Calculations on Ag2SiS3 (P21/c, No. 14) with DFT-PBEsol yield a lattice constant a of 6.499 Å, a cell length b of 6.540 Å, a lattice parameter c of 13.07 Å, a ρ of 4.584 g/cm3, a mean nearest-neighbour distance of 2.251 Å and a ∠(a, c) of the conventional cell of 117.5 °. When it is measured, the density is 4.3988 g/cm³ (monoclinic, calculated from X-ray cell). Calculations on KBaGaO3 (C2/m, No. 12) with DFT-HSE06 yield a ρ of 4.168 g/cm3, a mean nearest-neighbour distance of 2.054 Å, a lattice constant a of 11.19 Å, a cell length b of 6.302 Å, a lattice parameter c of 6.893 Å and a ∠(a, c) of the conventional cell of 105.4 °. Calculations on SnGe3Se4 (P3m1) with DFT-HSE06 (remark: doubtful: it includes the strain energy of another functional's geometry) yield an enthalpy of formation of -0.19 eV atom⁻¹. Calculations on B7N5P2 (I-4m2, No. 119) with vdW-DF-cx (remark: doubtful) yield a m_h* (harmonic average over directions) of 0.439 mₑ. Calculations on MgZnSi2As4 (Pc, No. 7) with PET-MAD-S 1.6 (machine-learned potential) yield a VRH shear modulus G of 36.34 GPa, an isotropic Young's modulus in the Voigt–Reuss–Hill (VRH) scheme of 91.78 GPa, a Γ-point frequency of the computational cell's topmost phonon branch of 398.0 1/cm, an excess enthalpy over a mechanical mixture of Pna21 MgSiAs2 and Pna21 ZnSiAs2 of 11.92 meV atom⁻¹, a Poisson's ratio (Voigt–Reuss–Hill average) of 0.263 and a longitudinal wave speed c_L in a polycrystal of 5.249 km/s. With PET-MAD-S 1.6 (machine-learned potential), we obtain for TaNbCSn (P-3m1, No. 164) an enthalpy of formation of -0.47 eV atom⁻¹. Calculations on mercury(II) oxide (R3m, No. 160) with vdW-DF2 (remark: doubtful: it relaxed to a cell whose proportions differ from the given one's by over 8%) yield a volume per atom of 19.9 A^3/atom. Experimentally, HgO (Imm2) has a volume of 16.13 Å³/atom (diffraction). With MACE-MPA-0 (machine-learned potential), we obtain for orthorhombic barium disilicide (Pnma, No. 62) a volume per atom of 29.1 A^3/atom. When it is measured, the volume is 29.03 Å³/atom (diffraction).